Calculated properties

Within DFT (r2SCAN), Cu2Mn2OSe2 (space group I4/mmm) is found to have a ρ_calc of 6.14 g/cm^3 and a cohesion energy of 3.95 eV atom⁻¹.
Within DFT (r2SCAN), LaThOF5 (space group P-6m2) is found to have a ρ_calc of 7.53 g/cm^3, a signed distance to the hull of all other phases (positive above) of 20 meV/atom and a cohesion energy of 6.55 eV atom⁻¹.
HfZrPd (space group P4/nmm) was studied in DFT (r2SCAN), where its mean atomic volume equals 19.6 Å³ per atom.
KMnTe2 (space group I-4m2) was studied in r²SCAN+rVV10, where its ρ_calc equals 4.43 g/cm^3, its signed distance to the hull of all other phases (positive above) equals 124 meV/atom, its cohesion energy equals 3.07 eV atom⁻¹ and its N(EF) equals 0.37 per eV per atom.
Cl3Fe (space group R-3c) was studied in r²SCAN+U+rVV10 fit to orders, Monte Carlo, where its T_N (fit to magnetic configurations) equals 328 K. As measured, Cl3Fe (R-3) has a Néel temperature of 8.6 K.
CoF4Li (space group P21/c) was studied in r²SCAN+rVV10, where its maximum magnetic moment on an individual atom equals 3.02 μB, its Js equals 0.00 T and its energetic preference for ferromagnetism over the lowest-lying alternative ordering equals -69.7 meV per magnetic atom. Measurements on it find an ordered moment of 3.62 μB (for Co, 2 K, neutron powder diffraction).
Within DFT (r2SCAN), Cu3DyS3 (space group R-3) (remark: 4f moments left out) is found to have a magnetic moment of 0.00 μ_B/atom.
Within DFT (PBE), Fe6Ge2P (space group P-62m) is found to have a magnetic moment of 1.29 μ_B/atom.
Within DFT (r2SCAN), CrAsS (space group P21/c) is found to have a maximum magnetic moment on an individual atom of 2.81 μB, a Js of 0.65 T and an energetic preference for ferromagnetism over the lowest-lying alternative ordering of 26.8 meV per magnetic atom.
Within DFT (r2SCAN), Mn2FeIr5 (space group P4/mmm) is found to have a heat of formation of -0.24 eV atom⁻¹.
Br6InRb2Tl (space group Fm-3m) was studied in r²SCAN+rVV10, where its mean atomic volume equals 37.6 Å³ per atom.
Ag2O3 (space group Fdd2) was studied in DFT (PBE), where its mean atomic volume equals 13.2 Å³ per atom. Experimentally, Ag2O3 (Fdd2) has a volume of 12.36 Å³/atom (diffraction).
Within DFT (r2SCAN), LiReF8 (space group P4/nnc) is found to have a magnetic moment of 0.00 μ_B/atom.
Within r²SCAN+rVV10, BLi5O4 (space group Pbca) is found to have a heat of formation of -2.26 eV atom⁻¹.
Within DFT (r2SCAN), Si7Tc4Zr4 (space group I4/mmm) is found to have a mean atomic volume of 15.8 Å³ per atom.
Ag3O4 (space group Fm-3m) was studied in DFT (r2SCAN) (remark: the magnetic order is undecided), where its magnetic moment equals 0.00 μ_B/atom.